Formula	Symmetry	Case	Functional	Result	experiment
Sr<sub>3</sub>Al<sub>2</sub>Si<sub>2</sub>	Immm	-	DFT (PBE)	cell volume per atom 28.0 Å3/atom	volume = 26.64 Å³/atom (diffraction)
Ni<sub>3</sub>BeSi<sub>4</sub>	R3m	-	DFT (r2SCAN)	cell volume per atom 11.9 Å3/atom	-
MgVGe	I4/mmm	-	DFT (r2SCAN)	crystallographic density D<sub>x</sub> 4.84 g/cm3; E<sub>coh</sub> 3.69 eV atom⁻¹; DOS at the Fermi level 0.491 per eV per atom	-
MnFe<sub>2</sub>S<sub>4</sub>	I-4	-	DFT (PBE)	crystallographic density D<sub>x</sub> 3.36 g/cm3; energy above the convex hull of competing phases 165 meV/atom; E<sub>coh</sub> 4.10 eV atom⁻¹; DOS at the Fermi level 0.16 per eV per atom	-
K<sub>2</sub>Pt<sub>2</sub>Bi	Immm	-	DFT (r2SCAN)	net magnetization 0.00 μB per atom	-
VAuAl	P6<sub>3</sub>/mmc	spin-restricted	DFT (r2SCAN)	calculated band gap 0.00 eV	-
PbVO<sub>2</sub>F<sub>3</sub>	Cc	-	DFT (PBE)	cell volume per atom 22.9 Å3/atom	-
SrPbHf<sub>2</sub>O<sub>6</sub>	Pmn2<sub>1</sub>	-	DFT (PBE)	crystallographic density D<sub>x</sub> 8.80 g/cm3; energy above the convex hull of competing phases 6 meV/atom; E<sub>coh</sub> 6.53 eV atom⁻¹	-